Within optB86b-vdW, BaLaS2F in #129 (+1% biaxial strain in (100), no Poisson relaxation) is found to have a theoretical band gap of 0.64 eV.

monoclinic Cu2GeS3 was studied in evGW0@r²SCAN, where its theoretical band gap equals 0.57 eV. Experiment gives Cu2GeS3 (Cc) a band gap of 1.59 eV (exciton photoluminescence).

Ta2NbWC3 in #160 was studied in r2SCAN, where its theoretical band gap equals 0.00 eV.

Within HSE03+SOC, TiZr5N6 in #123 is found to have a theoretical band gap of 0.00 eV.

AgAl5 in #12 (using the NiAl5 cell parameters) was studied in HSE06, where its theoretical band gap equals 0.00 eV.

Cs2KRbAu2P2 in #6 (under an applied pressure of 4 GPa) was studied in HSE06, where its theoretical band gap equals 1.26 eV.

SnGe2SiSe8 in #81 was studied in HSE06, where its theoretical band gap equals 2.38 eV.

Within HSEsol, Ag3AuS2 in #166 is found to have a theoretical band gap of 2.64 eV.

Within HSE06, SrSe in #160 is found to have a theoretical band gap of 3.22 eV. As measured, SrSe (NaCl type, Fm-3m) has an optical gap of 3.73 eV (300 K, absorption edge).

Cd3ZnSe2Te2 in #156 was studied in CAM-B3LYP, where its theoretical band gap equals 3.53 eV.

Within DD-RSH-CAM, Ca4Nb2O9 in #176 is found to have a theoretical band gap of 7.33 eV.

YTl2BiSeS3 in #6 was studied in M11, where its theoretical band gap equals 5.61 eV.

Within PBEsol, Pb4HgS3Se2 in #107 is found to have a theoretical band gap of 0.00 eV.

NbRh2Al3 in #123 was studied in LDA, where its theoretical band gap equals 0.00 eV.

Within r2SCAN, AgBiS in #62 (using the AgSbS cell parameters) is found to have a theoretical band gap of 0.00 eV.

In3GaN4 in #121 was studied in r2SCAN, where its theoretical band gap equals 0.26 eV.

Within HSE06, Sn3Pb2Si3 in #156 (using the Sn3Ge2Si3 cell parameters) is found to have a theoretical band gap of 0.00 eV.

CsRbSbF5 in #38 was studied in GW (G0W0 from r²SCAN), where its theoretical band gap equals 7.78 eV.

Within PBEsol, TiC in #191 is found to have a theoretical band gap of 0.00 eV.

In2Al4N5P in #156 (using the Ga2Al4N5P cell parameters) was studied in BEEF-vdW, where its theoretical band gap equals 0.00 eV.

tetragonal BaO2 in #139 (-3% strain along the [100] axis, no transverse cell relaxation) was studied in HSE06, where its theoretical band gap equals 3.93 eV.

Within r²SCAN50, LaCN2Cl in #11 is found to have a theoretical band gap of 7.48 eV.

Within HSE06, PbB2ZrO6 in #148 is found to have a theoretical band gap of 5.46 eV.

Within HSE06, Ga3AlSb2PN in #6 is found to have a theoretical band gap of 0.00 eV.